AlRu<sub>2</sub>Ti (Fm-3m, no. 225), fixed TiNi<sub>2</sub>Al cell | DFT-LDA | calculated band gap E<sub>g</sub> 0.0 eV
Cd3ZnS4 (P3m1) | r2SCAN meta-GGA | calculated band gap E<sub>g</sub> 1.7 eV
MnSbO3 (P4mm) | DFT-LDA | calculated band gap E<sub>g</sub> 0.0 eV
Al<sub>2</sub>YLaO<sub>6</sub> (R32, no. 155), uniaxially strained by +2% along [0001] | HSE06@PBE | calculated band gap E<sub>g</sub> 6.4 eV
TaNb<sub>2</sub>TiSi<sub>4</sub> (Pmm2, no. 25) | SCAN | calculated band gap E<sub>g</sub> 0.0 eV
Ni<sub>6</sub>FeMn (P4/mmm, no. 123) | DFT-LDA | calculated band gap E<sub>g</sub> 0.0 eV
2H-CrSe<sub>2</sub> | PBE0 | calculated band gap E<sub>g</sub> 1.8 eV; vs experimental value: CrSe2 (1H (trigonal prismatic) monolayer, P63/mmc): band gap = 0.75 eV (monolayer, film, nanostructure, scanning tunneling spectroscopy)
AlGa<sub>3</sub>As<sub>4</sub> (P-4m2, no. 115), +1% equibiaxial strain in (001) | PBE0+D4 | calculated band gap E<sub>g</sub> 2.0 eV; vs experimental value: Ga0.75Al0.25As (alloy, F-43m): band gap = 1.81 eV (film, 300 K, direct, reflectivity)
RuSe<sub>2</sub> (Pnnm, no. 58), fixed FeSe<sub>2</sub> cell | GW (G₀W₀@PBEsol) | calculated band gap E<sub>g</sub> 0.7 eV; vs experimental value: unstrained RuSe2 (Pa-3): band gap = 0.9 eV
In<sub>4</sub>CdMgO<sub>8</sub> (F-43m, no. 216), uniaxially strained by -3% along [110] | HSE06@PBE | calculated band gap E<sub>g</sub> 2.9 eV
Bi<sub>3</sub>SbTe<sub>6</sub> (R3m, no. 160) | PBE+D3(BJ) | calculated band gap E<sub>g</sub> 0.2 eV
AlB<sub>3</sub>N<sub>3</sub>As (P3m1, no. 156), under an applied pressure of 4 GPa | PBE+D3(BJ) | calculated band gap E<sub>g</sub> 0.0 eV
Pt<sub>4</sub>GeSi<sub>3</sub> (Pm, no. 6), -2.4% equibiaxial strain in (100) | DFT (PBEsol) | calculated band gap E<sub>g</sub> 0.0 eV
IrRuK<sub>4</sub>O<sub>6</sub> (C2, no. 5) | DFT (PBE) | calculated band gap E<sub>g</sub> 0.0 eV
MnCoPd3Cu3 (P-4m2) | SCAN | calculated band gap E<sub>g</sub> 0.0 eV
ZrMoN2 (P-6m2), -0.5% biaxial strain in the (0001) plane | DFT (PBE) | calculated band gap E<sub>g</sub> 0.0 eV
rhombohedral TiBaO<sub>3</sub> | DFT (PBE) | calculated band gap E<sub>g</sub> 2.6 eV; vs experimental value: TiBaO3 (perovskite, P4mm): band gap = 3.3 eV (approximate)
ZrHf<sub>2</sub>S<sub>3</sub>Se<sub>3</sub> (P3m1, no. 156), +1.5% equibiaxial strain in (0001) | r2SCANh | calculated band gap E<sub>g</sub> 1.2 eV
PtSnZr<sub>2</sub>S<sub>8</sub> (C2/m, no. 12), under biaxial strain of +2.4% in the (100) plane, other dimensions fixed | GFN1-xTB (tight binding) | calculated band gap E<sub>g</sub> 0.4 eV
AlGaBAs<sub>3</sub> (P3m1, no. 156), +1.6% equibiaxial strain in (0001) | r2SCAN meta-GGA | calculated band gap E<sub>g</sub> 0.4 eV
TaNbO5 (Pmn21) | HSE06 hybrid DFT | calculated band gap E<sub>g</sub> 3.5 eV
GeSi<sub>3</sub>C<sub>4</sub> (P3m1, no. 156), +1.5% equibiaxial strain in (0001) | HSE06@PBE | calculated band gap E<sub>g</sub> 2.9 eV
ScNbO4 (P-4m2), at 6 GPa | HSE06 hybrid DFT | calculated band gap E<sub>g</sub> 3.3 eV; vs experimental value: ScNbO4 (monoclinic wolframite-type, P2/c) at ambient pressure: band gap = 4.8 eV (powder, UV-vis diffuse reflectance)
cubic GeTe (Fm-3m) | PBE+SOC (remark: doubtful: the gap is so narrow that the bands may be crossed or inverted) | calculated band gap E<sub>g</sub> 0.0 eV; vs experimental value: GeTe (distorted rock salt, R3m): band gap = 0.6 eV
Ge<sub>2</sub>Sb<sub>2</sub>Se<sub>5</sub> (Cm, no. 8), +1.6% equibiaxial strain in (010) | DFT (PBEsol) (remark: doubtful: the gap is so narrow that the bands may be crossed or inverted) | calculated band gap E<sub>g</sub> 0.0 eV
WSTe (P-6m2) | SCAN | calculated band gap E<sub>g</sub> 0.0 eV
Al<sub>4</sub>PAs<sub>3</sub> (Amm2, no. 38) | B3LYP | calculated band gap E<sub>g</sub> 2.6 eV
Ni<sub>3</sub>Mn<sub>3</sub>SbP<sub>2</sub> (P-6, no. 174) | DFT (PBEsol) | calculated band gap E<sub>g</sub> 0.0 eV
InScSe<sub>3</sub>, atomically thin sheet | HSE06 hybrid DFT | calculated band gap E<sub>g</sub> 0.7 eV
MnFe2 (P-3m1) | DFT (PBEsol) | calculated band gap E<sub>g</sub> 0.0 eV
VNa<sub>3</sub>O<sub>4</sub> (I-42m, no. 121) | HSE06+D3(BJ) | calculated band gap E<sub>g</sub> 5.6 eV
Al<sub>3</sub>InSb<sub>4</sub> (Pmm2, no. 25) | PBE+D3(BJ) | calculated band gap E<sub>g</sub> 0.9 eV